Crystal & Space group & System & Functional & Remark & Result & measured \\
\hline
AgInMg$_{2}$Se$_{4}$ & Cm & - & MACE-MPA-0 (machine-learned potential) & - & bulk modulus K 42 GPa & - \\
SnGe3Se2Te2 & Pm & - & rVV10 & - & a-axis lattice constant 4.614 Å; cell parameter along the b axis 4.183 Å; lattice constant c 11.80 Å; volumetric mass density 5.468 g/cc; average nearest-neighbour interatomic distance 2.741 Å; interaxial angle β in the conventional cell 90.84 degrees & - \\
Ge$_{9}$Si & R3m & under biaxial strain of -1.5% in the (10-10) plane & GGA-PBE & - & E$_{strain}$ 5.338 meV/atom; mean in-plane stress σ$_{∥}$ (positive = tensile) -2.318 GPa & - \\
titanium orthosilicate & Pnc2 & under biaxial strain of -1% in the (001) plane & GGA-PBE & - & V/N 9 Å^3/atom & - \\
Pb$_{3}$Sr$_{4}$ & I-43d & - & GGA-PBEsol & doubtful: it includes the strain energy of another functional's geometry & formation enthalpy -0.4 eV/atom & - \\
orthorhombic tin(II) selenide & Pnma & under biaxial strain of +1.2% in the (100) plane & DFT-LDA & - & effective mass of electrons 0.16 m_0 & - \\
Cd$_{3}$S$_{4}$Zn & Cm & under uniaxial strain of +2% in the [001] direction & GGA-PBEsol & - & V/N 23 Å^3/atom & - \\
rock-salt rubidium chloride & - & - & HSE06+D4 & - & calculated minimum direct energy gap 6.118 eV & band gap = 8.2 eV (rocksalt, 80 K, direct, Γ15(3/2)-Γ1 interband threshold, optical absorption) \\
CuPdNiSn & F-43m & on the lattice of CuPdNiGa & DFT-LDA & - & magnetic moment per atom 0.0 μB per atom & - \\
Al$_{2}$Cu & C2/m & - & rSCAN & - & calculated band gap E$_{g}$ 0.0 eV & Al2Cu (Al2Cu type, I4/mcm): band gap = 0 eV (a metal, no gap) \\
β-magnesium arsenide & P-3m1 & - & DFT-LDA & - & elastic stiffness coefficient c$_{33}$ 98.26 GPa; elastic stiffness coefficient c$_{44}$ 29.56 GPa; VRH Poisson's ratio 0.301; longitudinal sound velocity v$_{l}$ (polycrystalline) 5.203 km/s; transverse sound velocity v$_{t}$ of the polycrystalline aggregate 2.775 km/s; Debye temperature derived from elastic moduli 336.7 K & - \\
Mn$_{3}$Pt$_{2}$W$_{3}$ & P-6m2 & - & GGA-PBE & - & D(E) averaged from about 0.2 eV below to about 0.2 eV above E$_{F}$ 0.941 states/eV per atom & - \\
GeP & - & sheet & GGA-PBEsol & - & a-axis lattice constant 3.606 Å; cell parameter along the b axis 21.13 Å; average nearest-neighbour interatomic distance 2.340 Å; vertical height h between the lowest and highest atoms 4.940 Å & - \\
BaLi$_{2}$ & P6/mmm & - & PET-OMat-S (machine-learned potential) & without LO-TO splitting & highest optical phonon frequency at Γ 262 1/cm & - \\
AlAs$_{3}$GaIn$_{3}$P$_{2}$ & Cm & - & HSE06@PBE & - & calculated minimum direct energy gap 1.123 eV & - \\
GaInS$_{2}$ & R3m & under biaxial strain of +1% in the (0001) plane & DFT-LDA & - & hole effective mass (harmonic mean over directions) 0.214 m_0; E$_{strain}$ 1.603 meV/atom; mean in-plane stress σ$_{∥}$ (positive = tensile) 1.110 GPa & - \\
CaGe$_{6}$N$_{8}$ & Imm2 & - & r²SCAN & - & V/N 14 Å^3/atom & - \\
lithium arsenide & P6$_{3}$/mmc & - & SCAN & - & formation enthalpy -0.8 eV/atom & formation enthalpy = -340 kJ/mol, or -0.881 eV/atom \\
SSe$_{3}$W$_{2}$ & C2/m & under biaxial strain of +1% in the (100) plane & MACE-MPA-0+D3(BJ) (machine-learned potential) & - & E$_{strain}$ 3.004 meV/atom; mean in-plane stress σ$_{∥}$ (positive = tensile) 2.388 GPa & - \\
Li2YTe2F & Cmmm & - & PET-MAD-S 1.6 (machine-learned potential) & without LO-TO splitting & highest optical phonon frequency at Γ 410 1/cm & - \\
NiPZr$_{2}$ & P2$_{1}$/m & under biaxial strain of +0.8% in the (001) plane & GGA-PBE & - & calculated band gap E$_{g}$ 0.0 eV & - \\
cuprous nitride & Pm-3m & - & r²SCAN & - & V/N 14 Å^3/atom & volume = 13.87 Å³/atom (diffraction) \\
SnSi5C6 & P3m1 & +1.5% biaxial strain in the (0001) plane & GFN1-xTB (tight binding) & - & calculated minimum direct energy gap 2.599 eV & - \\
C$_{2}$CdMgS$_{6}$ & R-3 & - & PET-OMat-S (machine-learned potential) & - & bulk modulus K 46 GPa & - \\